Calculated properties

r2SCAN gives Cu_{Ni} (next to 12 Al) in Ni3Al8 in No. 12 (site fraction 1/9) a lattice constant a of 8.488 Å, a lattice constant b of 3.735 Å, a lattice constant c of 9.818 Å, a mean distance from the doped site to its 12 nearest neighbours of 2.707 Å and a change in volume per atom of 0.793 %. HISS gives HfTi7N4(010) surface in No. 44 (3.5-Å-thick slab) a density of states within about 0.2 eV of the Fermi level of 0.667 states/eV per atom. r2SCAN predicts that Sn3GeSi2 in No. 119 has a lattice constant a of 4.285 Å and a lattice constant c of 18.11 Å. PET-OMat-S (machine-learned potential) predicts that Ti3TaNb2Ge4 in No. 38 has a formation energy of -0.57 eV/atom. PET-OMat-S (machine-learned potential) gives BaIrRh2In4 in No. 166 a volume of 23.1 Å³/atom. PBEsol predicts that La2MnRh4B4 in C2/m has a formation energy of -0.63 eV/atom. HSE06 predicts that InSb has a calculated widest gap near the Fermi level of 0.398 eV and a calculated gap between filled and empty levels of 0.398 eV. When it is measured, the band gap is 0.24 eV (zinc blende). PET-OMAD-S (machine-learned potential) gives Au5Zn2(100) surface in No. 15 (12.7-Å-thick slab) a surface energy of 1.28 J/m2. HSE06 predicts that hexagonal FeGe has a net spin moment of the cell of 47.16 μB and a largest spin moment on one atom of 2.823 μB. Experiment gives FeGe (P6/mmm) an ordered moment of 1.67 μB (hexagonal, for Fe, 4.2 K). B3LYP gives Cl_{O} (next to 2 Hf and 1 Ti) in HfTiO4 in No. 113 (site fraction 1/16) a calculated gap between filled and empty levels of 0.000 eV, a net spin moment of the cell of 1 μB and a largest spin moment on one atom of 0.400 μB. HSE06 predicts that the (101) surface of La3Cr2N6 in I4/mmm (11.2 Å film) has a calculated band gap of 0.00 eV. r2SCAN gives Ga3Al2N2P3(010) surface in No. 8 (5.3-Å-thick slab) a surface energy of 1.06 J/m2. MS1 gives Nb8Mo6IrRu in No. 69 a calculated band gap of 0.00 eV. DD-r2SCANH predicts that Bi_{Se} in KAcSeTe in No. 160 (site fraction 1/7) has a calculated gap between filled and empty levels of 1.369 eV, a net spin moment of the cell of 1 μB and a largest spin moment on one atom of 0.355 μB. HSE03 gives neutral V_{Te} (next to 3 Pd and 1 Ta) in a sheet of TaPdNiTe3 (36 atoms/cell) a density of states within about 0.4 eV of the Fermi level of 0.258 states/eV per atom. LDA gives Ga3PAsSb in No. 31 a calculated gap between filled and empty levels of 0.000 eV. r2SCAN predicts that Zr3NiCu2Al3 in No. 157 has a lattice constant a of 6.522 Å and a lattice constant c of 3.972 Å. M05-2X predicts that a neutral H interstitial in Ca5Se4Te in I4/m (30-atom cell) has a calculated gap between filled and empty levels of 3.837 eV, a net spin moment of the cell of 1 μB and a largest spin moment on one atom of 0.261 μB. HSE06 gives neutral Ba_{Ca} in Ba2SrCa in No. 216 (vs. pure elements, 32 atoms/cell) (remark: doubtful: it includes the strain energy of another functional's geometry) a formation energy of 0.14 eV. MS0 gives MgAgO2 in Cmmm a calculated band gap of 0.00 eV. LDA predicts that neutral V_{S} (next to 6 Y) in MgY2S3 in No. 164 (24 atoms/cell) has a density of states within about 0.4 eV of the Fermi level of 0.357 states/eV per atom. r2SCAN+SOC gives Au_{Rh} in HfRh2Ga in No. 123 (site fraction 1/16) a density of states within about 0.4 eV of the Fermi level of 0.501 states/eV per atom. r2SCAN predicts that neutral V_{Pd} in ZrPd3 in No. 221 (32 atoms/cell) has a mean outward shift of the defect site's first shell of neighbours of -0.029 Å and a largest shift of a host atom of 0.061 Å. r2SCAN+D4 gives AgCdAlTe3 in No. 8 a mean electron effective mass of 0.13 m_e. r2SCAN predicts that neutral V_{S} (site 1 of 4) in Zn4S2SeTe in No. 156 (vs. pure elements, 48 atoms/cell) has a formation energy of 4.03 eV. r2SCAN+rVV10 gives Ni8ZnSi2(010) surface in No. 71 (9.3-Å-thick slab) a work function of 5.01 eV. PET-OMat-S (machine-learned potential) predicts that HgPb3Te4 in No. 221 has an elastic Debye temperature of 148.1 K. PBEsol predicts that a (100) surface slab of W3MoC4 (t_film ≈ 7 Å, surface ∥ parent {11-20}_hex, Cr replacing the outermost Mo) has a net magnetic moment of 0.03 μB/atom. HSE06 gives the (11-20) surface of MgZr2N in R3m (9.8 Å film) a work function of 3.10 eV. r2SCAN predicts that Al_{Ga} (site 1 of 6) in InGa6P7 in No. 160 (site fraction 1/18) has a lattice constant a of 3.898 Å, a lattice constant c of 67.06 Å, a mean distance from the doped site to its 4 nearest neighbours of 2.372 Å and a change in volume per atom of 0.065 %. r2SCAN predicts that Sr2Pd4SnSb3 in No. 115 has a lattice constant a of 4.631 Å and a lattice constant c of 10.87 Å. HSE06 predicts that RhNi3Al4(110) surface in No. 123 (6.1-Å-thick slab) (remark: doubtful: it includes the strain energy of another functional's geometry) has a surface energy of 1.83 J/m2.